DFT results

Q: What does r2SCAN meta-GGA give for V2Ru3Si (Cmmm)?
A: The bulk elastic modulus is 262 GPa.

Task: estimate the r2SCAN+rVV10 result for kesterite Ag2ZnGeS4 (I-4).
Answer: total magnetic moment per atom 0.00 Bohr magnetons per atom

Task: estimate the r2SCAN meta-GGA result for CaPt4Si2 (Pnma).
Answer: bulk elastic modulus 158 GPa

Q: What does the study of a defect (r2SCAN, against HSE06's band edges) give for Sb on Sn's site in BeSnAsP (Cc)?
A: The defect formation enthalpy at mid-gap E_F under the growth conditions most favourable to the defect is 1.16 eV.

Q: What does r2SCAN+rVV10 give for Zr3Bi2Te (P63/mmc)?
A: The bulk elastic modulus is 74 GPa.

Q: What does HSE06 hybrid DFT give for Li16Fe8B7CO32 (C2)?
A: The formation energy per atom is -2.11 eV per atom.

Task: estimate the r2SCAN meta-GGA result for NaHf4N5 (Immm).
Answer: bulk elastic modulus 230 GPa

Q: What does HSE06 hybrid DFT give for Pt8(SO4)7(SeO4) (C2)?
A: The calculated band gap E_g is 3.72 eV.

Q: What does DD-RSH-CAM with spin-orbit coupling give for ZB gallium arsenide?
A: The calculated band gap E_g is 1.49 eV.
Measurements on GaAs (F-43m) find a band gap of 1.42 eV (zincblende, 300 K, spectroscopic ellipsometry).

Q: What does r2SCAN meta-GGA give for Ti2GaGe3 (Amm2)?
A: The volume per atom is 15.9 Å³/atom.

Q: What does r2SCAN+D3 give for a (131)-oriented Bi2TeO6 surface (Cmce) (remark: the crystal distorts in a learned potential)?
A: The depth of the valence band maximum below the vacuum level in semilocal DFT is 6.95 eV and the semilocal electron affinity χ = E_vac − E_C is 4.87 eV.

Q: What does HSE06 hybrid DFT give for SrSiTeO6 (P312)?
A: The total magnetic moment per atom is 0.00 Bohr magnetons per atom.

Task: estimate the r2SCAN meta-GGA result for TiIr (P4/mmm).
Answer: modulus of rigidity 90 GPa and Young's modulus 242 GPa

Task: estimate the r2SCAN+rVV10 result for TmAl (Cmcm).
Answer: volume per atom 23.0 Å³/atom

Q: What does r2SCAN meta-GGA give for the H(i) defect in orthorhombic triiron boride (Pnma)?
A: The E_bind (single H interstitial) is -0.28 eV, the lattice volume expansion due to a single hydrogen interstitial is 1.5 Å³, the Δμ_tot of the cell upon incorporation of a single H atom is -0.18 Bohr magnetons and the decrease in total magnetic moment on adding one H atom is 0.18 Bohr magnetons.

Task: estimate the r2SCAN+rVV10 result for BaLa5Se8 (I-4).
Answer: modulus of rigidity 30 GPa and Young's modulus 79 GPa

Q: What does r2SCAN meta-GGA give for Cu7Zn5 (P-1)?
A: The density is 8.70 g cm⁻³, the energy above the lowest-energy combination of other phases is 10 meV/atom, the E_coh is 2.97 eV per atom and the DOS at the Fermi level is 0.25 per eV per atom.

Task: estimate the r2SCAN+rVV10 for the defects, against the other code's G0W0 band edges result for CrVO4-type indium phosphate.
Answer: p-type Fermi-level pinning energy relative to the G₀W₀ valence band maximum 1.59 eV and n-type dopability limit E_C − E_F (E_C from one-shot GW) -0.30 eV

Q: What does r2SCAN meta-GGA give for the B(i) defect in ScPdPt6 (P4/mmm)?
A: The E_bind (single B interstitial) is 0.73 eV, the lattice volume expansion due to a single boron interstitial is 10.2 Å³ and the Δμ_tot of the cell upon incorporation of a single B atom is 0.00 Bohr magnetons.

Task: estimate the HSE06 hybrid DFT result for CdZn3Se4 (Pmn21).
Answer: calculated band gap E_g 2.20 eV
In experiments on CdZn3Se4 (alloy, F-43m), the band gap is 2.46 eV (film, 15 K, photoluminescence).

Task: estimate the r2SCAN+rVV10, for its lowest face result for Nd5Tl2Te2 (Cmce).
Answer: surface energy γ 0.61 J m⁻² and work function 3.50 eV

Q: What does r2SCAN+rVV10 give for YNiGa3Ge (I4mm)?
A: The formation energy per atom is -0.55 eV per atom.

Task: estimate the r2SCAN meta-GGA result for Co7Pt (Fm-3m).
Answer: volume per atom 11.6 Å³/atom

Task: estimate the HSE06 hybrid DFT result for Sr4Zr3O10 (Pbca).
Answer: calculated band gap E_g 5.31 eV

Task: estimate the r2SCAN+rVV10 result for Bi5Al3Br12 (R-3c).
Answer: modulus of rigidity 5 GPa and Young's modulus 15 GPa

Task: estimate the r2SCAN meta-GGA result for TiAlSi (Cmcm).
Answer: degree of elongation of the equilibrium particle shape 1.13, Wulff shape flatness 1.05, fraction of the Wulff shape covered by the predominant {hkl} family 30.5 %, weighted surface energy of the Wulff shape 1.68 J m⁻², formation energy ΔE_f for a 5 nm crystallite -0.307 eV per atom and sphericity (Wulff construction) 0.95

Q: What does r2SCAN meta-GGA give for a (311)-oriented Heusler LiNi2Sn surface (without spin polarization)?
A: The γ_surf is 1.43 J m⁻².

Task: estimate the r2SCAN meta-GGA result for VMnCoGa (F-43m).
Answer: total magnetic moment per atom 0.00 Bohr magnetons per atom
Experiment gives VMnCoGa (alloy, Fm-3m) a saturation moment per atom of 0.0925 μB (5 K, magnetization).

Q: What does DFT (PBEsol) give for Sr3In4Pb (Cmcm)?
A: The volume per atom is 30.5 Å³/atom.

Task: estimate the r2SCAN meta-GGA result for Ca48Ge7SiO64 (Fm-3m).
Answer: total magnetic moment per atom 0.00 Bohr magnetons per atom

Q: What does r2SCAN meta-GGA give for a (310)-oriented NaPt4Ga2 surface (P42/mnm)?
A: The γ_surf is 1.38 J m⁻².

Q: What does the study of a defect (r2SCAN, against HSE06's band edges) give for the Zn(i) defect in Ag2CuPS4 (I-4)?
A: The defect formation enthalpy at mid-gap E_F under the growth conditions most favourable to the defect is 3.11 eV and the interstitial E_f at E_F = E_g/2 (elemental chemical potential) is 1.65 eV.